DFT results

[GGA-PBE] CdZn3S2Se2 in P3m1, +1.2% uniaxial strain along [1-100]: atomic volume = 23 Å³ per atom
[rev-vdW-DF2] Ge2Ga2Te5 in P-3m1, +2.4% biaxial strain in the (0001) plane: atomic volume = 28 Å³ per atom
[SevenNet-l3i5 (machine-learned potential)] HfZrO4 in P2_1/m: atomic volume = 12 Å³ per atom
[PET-OMat-S (machine-learned potential)] Pb2SnNbO6 in P4/mmm: atomic volume = 14 Å³ per atom
[SevenNet-l3i5 (machine-learned potential)] Li2VNbO6 in P4/m: atomic volume = 11 Å³ per atom
[SevenNet-l3i5 (machine-learned potential)] Pb2FeTaO6 in Fm-3m, +1% uniaxial strain along [111] (remark: not the ground state): atomic volume = 13 Å³ per atom
[LAK] Cu in Fm-3m: atomic volume = 12 Å³ per atom; vs measured: volume = 11.50 Å³/atom (diffraction)
[GGA-PBE] Ti3Ru5RhAl3 in P4mm, +3% uniaxial strain along [100]: atomic volume = 14 Å³ per atom
[GGA-PBE] tetragonal perovskite BaTiO3: atomic volume = 13 Å³ per atom; vs measured: volume = 12.86 Å³/atom (diffraction)
[GGA-PBE] Rb in Im-3m: atomic volume = 91 Å³ per atom; vs measured: volume = 88.70 Å³/atom (90 K, diffraction)
[PET-MAD-S 1.6 (machine-learned potential)] MgCuZn in Imma, -0.8% biaxial strain in the (001) plane: atomic volume = 15 Å³ per atom
[rev-vdW-DF2] PbBr2 in Cmce, +3% biaxial strain in the (001) plane: atomic volume = 37 Å³ per atom; vs measured: unstrained PbBr2 (Pnma): volume = 30.34 Å³/atom (diffraction)
[PET-OMat-S+D3(BJ) (machine-learned potential)] SnMoS4 in P-6m2: atomic volume = 20 Å³ per atom
[PET-OMat-S (machine-learned potential)] Hf2ZrRuN4 in Pmmm: atomic volume = 11 Å³ per atom
[MS2] Ga2AlAsSb2 in Imm2: atomic volume = 27 Å³ per atom
[GGA-PBE] HfV2WN4 in P3m1, at 4.5 GPa: atomic volume = 10 Å³ per atom
[PET-OMat-S (machine-learned potential)] La4Ni3O10 in I4/mmm, +0.8% biaxial strain in the (001) plane: atomic volume = 12 Å³ per atom; vs measured: unstrained La4Ni3O10 (Cmce): volume = 12.16 Å³/atom (diffraction)
[GGA-PBEsol] LiNbO3 in Pna2_1: atomic volume = 11 Å³ per atom; vs measured: LiNbO3 (R3c): volume = 10.62 Å³/atom (293 K, diffraction)
[PET-OMAD-S (machine-learned potential)] Cu2IrGa in Fm-3m, at 15 GPa: atomic volume = 12 Å³ per atom
[r²SCAN] orthorhombic RuB2: atomic volume = 9 Å³ per atom; vs measured: volume = 8.97 Å³/atom (diffraction)
[r²SCAN] PbTi2SnO6 in P4/mmm: atomic volume = 12 Å³ per atom
[GGA-PBEsol] ZrPdTe2S2 in P2/m: atomic volume = 22 Å³ per atom
[LDA] TaSbO5 in Pm, +1.6% biaxial strain in the (100) plane: atomic volume = 14 Å³ per atom
[PBE+U] NaMn3Fe4O12 in Im-3: atomic volume = 10 Å³ per atom